formula; space group; case; functional; remark; result; experiment
MgS2C2O6F6; R-3; two-dimensional structure, thickness of 2 layers; rVV10; -; electron affinity 1.58 eV; -
Os2B3; P63/mmc; (10-10) surface, 10.1 Å film; DFT (PBEsol); -; surface energy 2.84 J/m2; -
MgCe2Si2; P4/mbm; calcium substituting for magnesium (Ca_Mg), site fraction 1/6; DFT (PBEsol); -; "lattice constant a 7.282 Å; lattice constant c 4.253 Å; mean distance from the doped site to its 4 nearest neighbours 2.947 Å; change in volume per atom 1.574 %"; -
hexagonal YInO3; P6_3cm; ruthenium substituting for indium (Ru_In), site fraction 1/6; DFT (PBEsol); -; substitution energy 3.77 eV; -
HfTa2Nb3N6; P-6m2; titanium substituting for tantalum (Ti_Ta), site fraction 1/8; DFT (PBEsol); -; substitution energy -1.16 eV; -
Cu5Ge; C2/m; -; DFT-LDA; doubtful: it includes the strain energy of another functional's geometry; formation energy 0.00 eV/atom; -
Cd2ZnSe3; P3m1; (11-20) face, 4.2-Å-thick slab; DFT (PBEsol); -; theoretical smallest direct gap 2.028 eV; bulk Cd2ZnSe3 (alloy, P63mc): band gap 1.99 eV (295 K, photoluminescence)
Y3RhPd2InSn2; Cm; -; r²SCAN+rVV10; -; density of states within about 0.4 eV of the Fermi level 0.486 states/eV per atom; -
YPSe4; P-1; two-dimensional structure, thickness of 2 layers; DFT-LDA; doubtful; hole mass (harmonic mean over directions) 1.913 m_e; -
LaRh2P2; P4/nmm; (1 0 0) face, 6.2-Å-thick slab; HISS; -; density of states within about 0.2 eV of the Fermi level 0.296 states/eV per atom; -
Ti3Mo2; -; thin (0001)-oriented layer, t_film ≈ 9 Å, surface ∥ parent {111}_cubic, outermost Ti → Mn; r2SCAN meta-GGA; -; density of states within about 0.2 eV of the Fermi level 0.878 states/eV per atom; -
TaMoFe4; P-3m1; -; PET-OMat-S (machine-learned potential); -; volume 12.6 Å³/atom; -